Calculated properties

HfSeH₂ [R3m] by vdW-DF-cx (remark: without LO-TO splitting) => highest zone-center phonon 1420 cm⁻¹
CsCl-type PdIn, uniaxial strain ∥ [111]: +0.75% by r²SCAN (remark: without LO-TO splitting) => highest zone-center phonon 142 cm⁻¹
SnSi₆C [Pm], ε_biax = -2.25% in the (100) plane, all other strains zero by GFN1-xTB (tight binding) (remark: without LO-TO splitting) => highest zone-center phonon 650 cm⁻¹
magnesium orthogermanate (Mg₂GeO₄) [Fd3̄m], uniaxial strain ∥ [001]: -1.5% by vdW-DF2 (remark: without LO-TO splitting) => highest zone-center phonon 686 cm⁻¹; vs experiment: unstrained Mg2GeO4 (Fd-3m): highest zone-centre phonon = 777 cm⁻¹ (powder, Raman)
LaRhPb₃ [I4mm] by HSE06 (remark: without LO-TO splitting) => highest zone-center phonon 197 cm⁻¹
Ta3S2 [I4/mmm] by vdW-DF-cx (remark: without LO-TO splitting) => highest zone-center phonon 297 cm⁻¹
Ba₂AlBiO₆ [Fm3̄m] by PBEsol (remark: without LO-TO splitting) => highest zone-center phonon 677 cm⁻¹
Ag₂HgGeS₂Te₂ [C2], uniaxial strain ∥ [010]: -4.5% by r²SCAN (remark: without LO-TO splitting) => highest zone-center phonon 358 cm⁻¹
CaRuO₄ [I4₁/a], under biaxial strain of -0.5% in the (001) plane by MACE-MPA-0 (machine-learned potential) (remark: without LO-TO splitting) => highest zone-center phonon 763 cm⁻¹
TiRh2Li [P4/mmm] by HSEsol (remark: without LO-TO splitting) => highest zone-center phonon 502 cm⁻¹
Au₂AgCoIn₂ [P4̄m2] by r²SCAN (remark: not the ground state; without LO-TO splitting) => highest zone-center phonon 166 cm⁻¹
In2AlGaB2N6 [P1], at 3 GPa by PBEsol (remark: without LO-TO splitting) => highest zone-center phonon 1289 cm⁻¹